First-principles data

* Rb2CuVS4 (Fddd): PBE+U lattice constant a 5.473 angstrom, cell length b 13.673 angstrom, unit-cell edge length c 23.991 angstrom; vs experimental value: a = 5.448, b = 13.31, c = 23.431 Å (293 K, diffraction, on the paper's own axes)
* vulcanite CuTe (Pmmn): LDA lattice constant a 3.179 angstrom, cell length b 3.886 angstrom, unit-cell edge length c 6.857 angstrom; vs experimental value: a = 3.155, b = 4.092, c = 6.956 Å (diffraction, on the paper's own axes)
* rock-salt CaS (Fm-3m): vdW-DF2 lattice constant a 5.777 angstrom; vs experimental value: a = 5.689 Å (powder, X-ray diffraction)
* cubic FeGe: OFR2 lattice constant a 4.606 angstrom; vs experimental value: a = 4.701 Å (cubic B20, 290 K)
* defect chalcopyrite CdGa2S4 (I-4): vdW-DF3-opt2 lattice constant a 5.539 angstrom, unit-cell edge length c 10.240 angstrom; vs experimental value: a = 5.577, c = 10.08 Å (thiogallate)
* diamond-cubic Ge (Fd-3m): PBE0 lattice constant a 5.677 angstrom; vs experimental value: a = 5.658 Å (298 K)
* SbO2 (Pna2_1): vdW-DF2 lattice constant a 5.676 angstrom, cell length b 4.998 angstrom, unit-cell edge length c 12.170 angstrom; vs experimental value: a = 5.456, b = 4.814, c = 11.787 Å (diffraction, on the paper's own axes)
* ZnSc2S4 thiospinel: PBEsol lattice constant a 10.394 angstrom; vs experimental value: a = 10.483 Å (spinel)
* B2 LuIr: BLYP lattice constant a 3.411 angstrom; vs experimental value: a = 3.33 Å (diffraction)
* orthorhombic Ba2SiO4 (Pnma): r2SCAN0 lattice constant a 7.487 angstrom, cell length b 5.777 angstrom, unit-cell edge length c 10.213 angstrom; vs experimental value: a = 7.507, b = 5.811, c = 10.22 Å (powder XRD, on the paper's own axes)
* CdGeP2 chalcopyrite: optB86b-vdW lattice constant a 5.765 angstrom, unit-cell edge length c 10.880 angstrom; vs experimental value: a = 5.741, c = 10.775 Å
* CrS (C2/c): r2SCAN+rVV10 lattice constant a 3.754 angstrom, cell length b 5.879 angstrom, unit-cell edge length c 6.001 angstrom, lattice angle β 99.57 degrees
* RbBa2P5O15 (Pc): r2SCAN+D4 lattice constant a 8.672 angstrom, cell length b 7.296 angstrom, unit-cell edge length c 13.853 angstrom, lattice angle β 128.43 degrees
* Sr2Si5N8 (Pmn21): MS2 lattice constant a 5.696 angstrom, cell length b 6.834 angstrom, unit-cell edge length c 9.315 angstrom
* Na5Al3F14 (P4/mnc): revPBE+D3 lattice constant a 7.084 angstrom, unit-cell edge length c 10.540 angstrom; vs experimental value: a = 7.02, c = 10.38 Å (K7_5)
* CePt2 (Fd-3m): revTPSS lattice constant a 7.670 angstrom; vs experimental value: a = 7.73 Å (MgCu2 type (C15), X-ray diffraction)
* X2 phase Y2SiO5: HSEsol lattice constant a 14.333 angstrom, cell length b 6.685 angstrom, unit-cell edge length c 10.336 angstrom, lattice angle β 122.23 degrees; vs experimental value: a = 14.406, b = 6.728, c = 10.421 Å (diffraction, on the paper's own axes)
* C15 LuRh2 (Fd-3m): revPBE lattice constant a 7.516 angstrom; vs experimental value: a = 7.404 Å (C15)
* orthorhombic PtSi: r2SCAN lattice constant a 5.635 angstrom, cell length b 3.604 angstrom, unit-cell edge length c 5.953 angstrom; vs experimental value: a = 5.93 Å (oP8, on the paper's own axes)
* rutile GeO2 (P42/mnm): RPBE lattice constant a 4.537 angstrom, unit-cell edge length c 2.915 angstrom; vs experimental value: a = 4.396 Å (298 K, X-ray powder diffraction)
* Pd2Ga (Pnma): vdW-DF2 lattice constant a 6.017 angstrom, cell length b 4.160 angstrom, unit-cell edge length c 8.085 angstrom; vs experimental value: a = 5.483, b = 4.056, c = 7.786 Å (295 K, diffraction, on the paper's own axes)
* Nb3Se5Cl7 (P2_1/m): r2SCAN+D3 lattice constant a 7.631 angstrom, cell length b 12.663 angstrom, unit-cell edge length c 8.104 angstrom, lattice angle β 106.83 degrees
* B11 TiAg (P4/nmm): revTPSS lattice constant a 2.882 angstrom, unit-cell edge length c 8.043 angstrom; vs experimental value: a = 4.11 Å (tP4)
* Cd3As2 (I4_1/acd): r2SCAN lattice constant a 12.727 angstrom, unit-cell edge length c 25.637 angstrom; vs experimental value: a = 12.67, c = 25.48 Å (α, body-centered tetragonal, single crystal, X-ray Weissenberg photographs)
* hexagonal La2O2S: PBE lattice constant a 4.064 angstrom, unit-cell edge length c 6.967 angstrom; vs experimental value: a = 4.051, c = 6.943 Å (hexagonal)
* TiCl4 (P2_1/c): HSEsol lattice constant a 10.170 angstrom, cell length b 6.803 angstrom, unit-cell edge length c 10.196 angstrom, lattice angle β 102.21 degrees
* CoP2 (P21/c): B3LYP lattice constant a 5.593 angstrom, cell length b 5.601 angstrom, unit-cell edge length c 5.644 angstrom, lattice angle β 114.68 degrees; vs experimental value: a = 5.55, b = 5.54, c = 5.61 Å (powder, on the paper's own axes)
* aragonite CaCO3 (Pnma): HSEsol lattice constant a 5.649 angstrom, cell length b 4.917 angstrom, unit-cell edge length c 7.892 angstrom; vs experimental value: a = 5.742, b = 4.961, c = 7.97 Å (diffraction, on the paper's own axes)
* B2 RuGa (Pm-3m): revTPSS lattice constant a 2.990 angstrom; vs experimental value: a = 3.01 Å (CsCl type)
* Lu (P6_3/mmc): PBE+D3 lattice constant a 3.457 angstrom, unit-cell edge length c 5.377 angstrom; vs experimental value: a = 3.504, c = 5.55 Å (A3 (hP2), 293 K)
* KAsSe2 (Cc): r2SCAN+D3 lattice constant a 7.720 angstrom, cell length b 10.449 angstrom, unit-cell edge length c 12.670 angstrom, lattice angle β 108.80 degrees
* CuV2S4 (Fd-3m): revTPSS lattice constant a 9.796 angstrom; vs experimental value: a = 9.824 Å (spinel)